crystal & space group & measured & functional & calculated VBM–CBM gap [eV] \\
\hline
LiGaS2 & I-42d & LiGaS2 (orthorhombic Pna21): band gap = 4.15 eV (single crystal, optical absorption) & HSE06 & 4.1 \\
ThWO2N2 & No. 80 & - & r²SCAN+rVV10 & 2.5 \\
Ba3V4O12 & Cmm2 & - & r²SCAN+U & 0.8 \\
CrI2 & No. 149 & - & r²SCAN+rVV10 & 0.0 \\